First-principles data

[DFT (r2SCAN)] NaLiTa2N4 [R-3m, No. 166]: electronic permittivity by r2SCAN = 8.10
[DFT (r2SCAN)] NaInS2 [R-3m]: electronic permittivity by r2SCAN = 5.34
[DFT (r2SCAN)] Sr2TaN3 [Cmc21, No. 36]: electronic permittivity by r2SCAN = 6.02
[DFT (r2SCAN)] paralaurionite (lead hydroxychloride): electronic permittivity by r2SCAN = 4.34
[DFT (r2SCAN)] Cs2NaAsBr6 [Fm-3m, No. 225]: electronic permittivity by r2SCAN = 3.70
[DFT (r2SCAN)] ThAg2P2 [P-3m1, No. 164]: electronic permittivity by r2SCAN = 14.60
[DFT (r2SCAN)] TlC2O2 [C2/m]: electronic permittivity by r2SCAN = 4.27
[DFT (r2SCAN)] ε-vanadyl phosphate [Cc, No. 9]: electronic permittivity by r2SCAN = 4.37
[DFT (r2SCAN)] Zn2PCl [I-42d, No. 122]: electronic permittivity by r2SCAN = 5.53
[DFT (r2SCAN)] BaTaNbO6 [P-1, No. 2]: electronic permittivity by r2SCAN = 4.67
[DFT (r2SCAN)] ThVN3 [R3c, No. 161]: electronic permittivity by r2SCAN = 13.89
[DFT (r2SCAN)] SrVO2N [P4mm]: electronic permittivity by r2SCAN = 5.85
[DFT (r2SCAN)] hexagonal boron nitride: electronic permittivity by r2SCAN = 3.88; vs experiment: electronic permittivity 2.95 (hexagonal layered, along c, FTIR reflectance with transfer-matrix fit)
[DFT (r2SCAN)] GaRhO3 [C2/m, No. 12]: electronic permittivity by r2SCAN = 5.98
[DFT (r2SCAN)] AgAlTe2 (silver aluminum telluride) [I-42d, No. 122]: electronic permittivity by r2SCAN = 7.62
[DFT (r2SCAN)] BaMg3S4 [Pm, No. 6]: electronic permittivity by r2SCAN = 3.91
[DFT (r2SCAN)] Li3La3W2O12 [P1, No. 1]: electronic permittivity by r2SCAN = 4.36
[DFT (r2SCAN)] Li2CN2 (lithium cyanamide) [I4/mmm, No. 139]: electronic permittivity by r2SCAN = 2.63
[DFT (r2SCAN)] KNbSe2 [P63mc, No. 186]: electronic permittivity by r2SCAN = 11.20
[DFT (r2SCAN)] Tl4MoO5 [C2, No. 5]: electronic permittivity by r2SCAN = 6.49
[DFT (r2SCAN)] NbSBr2 [C2, No. 5]: electronic permittivity by r2SCAN = 6.28
[DFT (r2SCAN)] CaZr(BO3)2 (calcium zirconium borate) [R-3, No. 148]: electronic permittivity by r2SCAN = 3.29
[DFT (r2SCAN)] RbBr3 (rubidium tribromide) [P2/m, No. 10]: electronic permittivity by r2SCAN = 7.01
[DFT (r2SCAN)] BaSnS2 [Cc]: electronic permittivity by r2SCAN = 6.36
[DFT (r2SCAN)] SrBeAsH [P3m1, No. 156]: electronic permittivity by r2SCAN = 7.74
[DFT (r2SCAN)] AgPb2InS4 [C2/m, No. 12]: electronic permittivity by r2SCAN = 11.22
[DFT (r2SCAN)] Li2ZnSe2 [P3m1]: electronic permittivity by r2SCAN = 5.41
[DFT (r2SCAN)] BaScBr5 [C2/c, No. 15]: electronic permittivity by r2SCAN = 3.91
[DFT (r2SCAN)] InSe [R-3m]: electronic permittivity by r2SCAN = 7.14; vs experiment: InSe (layered, R3m): electronic permittivity 7.34 (in the basal plane, reflectivity)
[DFT (r2SCAN)] Ca3Sc2Ti3O12 [Ia-3d, No. 230]: electronic permittivity by r2SCAN = 3.93
[DFT (r2SCAN)] NaSn2Cl5 [I4/mcm, No. 140]: electronic permittivity by r2SCAN = 4.26
[DFT (r2SCAN)] P2O5 [Fdd2]: electronic permittivity by r2SCAN = 2.43